With r2SCAN, we obtain for S substituting for N (next to 6 Zr) in HfZr3N4 (Pm-3m) (1 in 32) a lattice parameter a of 4.593 Å, a doped-site bond distance d_avg, averaged over the 6 nearest neighbours of 2.473 Å and a change in average atomic volume of 1.563 %.

Calculations on hafnium mononitride (P6_3mc, #186) with PBEsol yield a lattice parameter a of 3.456 Å, a unit cell dimension c of 5.555 Å, a density ρ of 11.12 g cm⁻³, a mean nearest-neighbour (NN) spacing of 2.099 Å and a minimum distance between any two atoms of 2.099 Å. Experimentally, HfN (Fm-3m) has a density of 14 g/cm³ (theoretical density).

Calculations on HgZnC2O6 (R-3, #148) with PBE yield a lattice parameter a of 4.903 Å and a unit cell dimension c of 16.25 Å.

With PBE+D3(BJ), we obtain for trigonal tellurium a lattice parameter a of 4.298 Å and a unit cell dimension c of 5.955 Å. When Te (P3121) is measured, a = 4.457, c = 5.927 Å (hexagonal).

Calculations on Tl3AsSe4 (I-43m, #217) with PBE yield a lattice parameter a of 7.997 Å, a density ρ of 6.518 g cm⁻³, a mean nearest-neighbour (NN) spacing of 2.707 Å and an average bond length from As to its 4 closest atoms of 2.373 Å.

Calculations on a substitutional Cl impurity at the S site (Cl_S) in a sheet of PtSSe (site fraction 1/12) with PBEsol yield a lattice parameter a of 3.618 Å, a vertical distance between the top and bottom atoms of 2.763 Å, a doped-site bond distance d_avg, averaged over the 3 nearest neighbours of 2.553 Å and a relative change in area per atom of 0.215 %.

With PBEsol, we obtain for a substitutional Sb impurity at the Se site (Sb_Se) in rhombohedral silver bismuth diselenide (dopant: Sb, 12.5%) a lattice parameter a of 4.147 Å, a unit cell dimension c of 19.42 Å, a doped-site bond distance d_avg, averaged over the 6 nearest neighbours of 2.936 Å and a change in average atomic volume of 1.408 %.

With PBE+D3(BJ), we obtain for Sb substituting for Mo in WMoS3Se (P3m1) (1 in 4) a lattice parameter a of 3.245 Å, a unit cell dimension c of 12.19 Å, a doped-site bond distance d_avg, averaged over the 6 nearest neighbours of 2.600 Å and a change in average atomic volume of 3.442 %.

Calculations on a substitutional I impurity at the S site (I_S) (3-fold site) in antimony(III) sulfide (R-3m, #166) (site fraction 1/21) with rev-vdW-DF2 yield a lattice parameter a of 3.985 Å.

Calculations on CoPdSi2 (P2_1, #4) with PBE yield a lattice parameter a of 4.640 Å, a unit-cell edge length b of 4.663 Å, a unit cell dimension c of 4.654 Å, a density ρ of 7.309 g cm⁻³, a mean nearest-neighbour (NN) spacing of 2.400 Å and a conventional unit-cell parameter β of 91.84 degrees.

Calculations on a substitutional O impurity at the C site (O_C) in Ti2CN (Pmm2, #25) (dopant: O, 25%) with r2SCAN yield a lattice parameter a of 2.697 Å, a unit-cell edge length b of 2.946 Å, a unit cell dimension c of 5.111 Å, a doped-site bond distance d_avg, averaged over the 6 nearest neighbours of 2.227 Å and a change in average atomic volume of -1.036 %.

Calculations on indium(II) telluride (R3m, #160) with PBE+D3(BJ) yield a lattice parameter a of 4.324 Å, a unit cell dimension c of 26.07 Å, a density ρ of 5.721 g cm⁻³, a mean nearest-neighbour (NN) spacing of 2.825 Å and a mean interlayer spacing ⟨d⟩ of 8.691 Å. Measurements on InTe (I4/mcm) find a density of 6.29 g/cm³ (298 K).

Calculations on LiRuGa2 (Fm-3m, #225) with PBE yield a lattice parameter a of 6.070 Å, a density ρ of 7.350 g cm⁻³, a mean nearest-neighbour (NN) spacing of 2.628 Å and a minimum distance between any two atoms of 2.628 Å. In experiments on LiRuGa2 (Fm-3m), a = 6.077 Å (diffraction).

With r²SCAN+D3(BJ), we obtain for WHf3Se8 (Pmm2, #25) a lattice parameter a of 3.547 Å, a unit-cell edge length b of 12.97 Å and a unit cell dimension c of 6.219 Å.

Calculations on B substituting for Si (site 2 of 2) in GeSi3O8 (C2) (1 in 6) with PBEsol yield a lattice parameter a of 6.980 Å, a unit-cell edge length b of 6.989 Å, a unit cell dimension c of 6.821 Å, a doped-site bond distance d_avg, averaged over the 4 nearest neighbours of 1.456 Å and a change in average atomic volume of -6.101 %.

With PBEsol, we obtain for a substitutional Sn impurity at the Sb site (Sn_Sb) in Na2Mn2AsSb (P4mm, #99) (site fraction 1/4) (remark: not the ground state) a lattice parameter a of 3.935 Å, a unit cell dimension c of 7.531 Å, a doped-site bond distance d_avg, averaged over the 4 nearest neighbours of 2.609 Å and a change in average atomic volume of 0.788 %.

Calculations on KNaLi2Te2 (Pmma, #51) with PBEsol yield a lattice parameter a of 6.556 Å, a unit-cell edge length b of 6.587 Å, a unit cell dimension c of 7.489 Å, a density ρ of 3.401 g cm⁻³, a mean nearest-neighbour (NN) spacing of 2.983 Å and a minimum distance between any two atoms of 2.791 Å.

Calculations on Al substituting for As in Na2MnCoAs2 (P-4m2) (1 in 8) with PBEsol (remark: doubtful) yield a lattice parameter a of 3.902 Å, a unit cell dimension c of 7.012 Å, a doped-site bond distance d_avg, averaged over the 4 nearest neighbours of 2.406 Å and a change in average atomic volume of 1.357 %.

Calculations on a substitutional Ga impurity at the Sn site (Ga_Sn) in TiSnS2Te2 (P3m1, #156) (site fraction 1/4) with r²SCAN+D3(BJ) yield a lattice parameter a of 3.681 Å, a unit cell dimension c of 12.84 Å, a doped-site bond distance d_avg, averaged over the 3 nearest neighbours of 2.406 Å and a change in average atomic volume of -2.188 %.

Calculations on a substitutional Sb impurity at the Se site (Sb_Se) (site 3 of 3) in Hf2ZrS3Se3 (P3m1, #156) (site fraction 1/12) with PBE+D3(BJ) yield a lattice parameter a of 3.661 Å, a unit cell dimension c of 17.87 Å, a doped-site bond distance d_avg, averaged over the 3 nearest neighbours of 2.944 Å and a change in average atomic volume of 0.234 %.

Calculations on a (010)-oriented slab of zirconium monosilicide (with a thickness of about 8 Å) with PBE yield a lattice parameter a of 5.318 Å, a unit-cell edge length b of 7.009 Å, a mean nearest-neighbour (NN) spacing of 2.557 Å and a vertical distance between the top and bottom atoms of 5.816 Å.

With PBEsol, we obtain for Zn3Ta2O8 (C2/c, #15) a lattice parameter a of 8.865 Å, a unit-cell edge length b of 8.425 Å and a unit cell dimension c of 9.510 Å. In experiments on it, a = 9.499, b = 8.411, c = 8.881 Å (single crystal, single-crystal X-ray diffraction, on the paper's own axes).

With PBEsol, we obtain for a substitutional P impurity at the C site (P_C) (next to 3 Si and 1 Ta) in TaSiC2 (R3m, #160) (site fraction 1/14) a lattice parameter a of 3.216 Å, a unit cell dimension c of 16.82 Å, a doped-site bond distance d_avg, averaged over the 4 nearest neighbours of 2.296 Å and a change in average atomic volume of 3.158 %.

With r2SCAN, we obtain for CuZn2InSe4 (I-42m) a lattice parameter a of 5.735 Å and a unit cell dimension c of 11.50 Å.